tetragonal InO in I4/mmm by LMBJ => calculated VBM–CBM gap 2.00 eV
orthorhombic CuI in Cmme by HSE06+D3(BJ) => calculated VBM–CBM gap 2.89 eV [measured: CuI (F-43m): band gap 2.95 eV (298 K)]
tetragonal InPS4 in I-4, +0.5% strain applied along the [001] axis by DD-RSH-CAM => calculated VBM–CBM gap 4.00 eV [measured: unstrained InPS4 (I-4): band gap 3.44 eV]
orthorhombic PbZn3Se2Te2 in Amm2 by GW (G0W0 from HSE06) => calculated VBM–CBM gap 1.97 eV
monoclinic AuSnIn2 in Pm, cell parameters taken from AuAgIn2 by HSEsol => calculated VBM–CBM gap 0.00 eV
monoclinic Ti6Al3CN2 in Cm by HSE => calculated VBM–CBM gap 0.00 eV
orthorhombic W2TaNbC4 in Pmmm, cell parameters taken from Ti2TaNbC4 by HSE => calculated VBM–CBM gap 0.00 eV
hexagonal NbTiRuC in P-6m2 by r²SCAN => calculated VBM–CBM gap 0.00 eV
C49 HfGe2, (001) biaxial strain, ε = +0.75% by HSE => calculated VBM–CBM gap 0.00 eV [measured: unstrained HfGe2 (Cmcm): band gap 0 eV (a metal, no gap)]
tetragonal ScZr2MgN in P4/mmm, +2.4% (001) biaxial strain, out-of-plane dimension fixed by HISS => calculated VBM–CBM gap 0.00 eV
ScInN2 in P2/m by DD-r²SCANH => calculated VBM–CBM gap 2.69 eV
orthorhombic BaS2 in Immm, (010) biaxial strain, ε = +1.2% by GLLB-SC => calculated VBM–CBM gap 2.28 eV [measured: BaS2 (C2/c): band gap 2.72 eV (nanostructure, diffuse reflectance)]
tetragonal MgIn2SnS4 in I-42m by r²SCAN+rVV10 => calculated VBM–CBM gap 0.28 eV
monoclinic NbP2 in C2/m, +3.6% strain applied along the [010] axis by MS0 => calculated VBM–CBM gap 0.00 eV
cubic Cs2SrCdCl6 in Fm-3m, +1.6% (110) biaxial strain, out-of-plane dimension fixed by DD-PBE0 => calculated VBM–CBM gap 7.29 eV
monoclinic Cs2K2Cd4AsP3 in Cm, 1 GPa by CAM-B3LYP => calculated VBM–CBM gap 3.21 eV
tetragonal CdZn2SeTe2 in I-4m2 by HSE => calculated VBM–CBM gap 1.69 eV
monoclinic PNO2F6 in C2/m, 3 GPa by PBEsol+D3(BJ) => calculated VBM–CBM gap 3.26 eV
monoclinic ordered ZnSe0.6Te0.4 in C2/m by HSE => calculated VBM–CBM gap 0.00 eV
tetragonal ordered Sn0.25Si0.25Ge0.5 in P-4m2, (001) biaxial strain, ε = -2.25% by HSE => calculated VBM–CBM gap 0.63 eV
tetragonal Li2CdSiSe4 in I-4 by r²SCAN50 => calculated VBM–CBM gap 6.08 eV
Li3Rh6Si2Ge in Immm by r²SCAN+rVV10 => calculated VBM–CBM gap 0.00 eV
hexagonal CaP in P-6m2 by revPBE0 => calculated VBM–CBM gap 1.71 eV
AlB2-type VB2 in P6/mmm by mBEEF => calculated VBM–CBM gap 0.00 eV [measured: band gap 0 eV (a metal, no gap)]